{"formula": "antifluorite Li2Se", "case": "+1.6% uniaxial strain along [001], other dimensions held", "xc": "r²SCAN", "CBM effective mass [m₀]": 0.38}
{"formula": "GaP", "case": "-0.8% biaxial strain in the (001) plane", "xc": "GGA-PBE", "remark": "doubtful", "CBM effective mass [m₀]": 0.31, "expt.": "unstrained GaP (zincblende, F-43m): electron mass = 0.35 m_e"}
{"formula": "MgGeN2", "sg": "R-3m", "xc": "GGA-PBEsol", "CBM effective mass [m₀]": 0.40}
{"formula": "antifluorite Rb2Se", "sg": "Fm-3m", "xc": "PW91", "CBM effective mass [m₀]": 0.33}
{"formula": "spinel CdIn2S4", "xc": "GGA-PBE", "CBM effective mass [m₀]": 0.11, "expt.": "electron mass = 0.19 m_e (single crystal, density-of-states mass from Seebeck and Hall measurements)"}
{"formula": "sinoite (Si2N2O)", "case": "at 8 GPa", "xc": "PBE+D3(BJ)", "CBM effective mass [m₀]": 0.52}
{"formula": "ZnO", "case": "-2.25% biaxial strain in the (0001) plane, other dimensions held", "xc": "LDA", "CBM effective mass [m₀]": 0.16, "expt.": "unstrained ZnO (P63mc): electron mass = 0.27 m_e (mean value)"}
{"formula": "Sr4Se3S", "sg": "Pm-3m, cubic", "xc": "GGA-PBE", "CBM effective mass [m₀]": 0.36}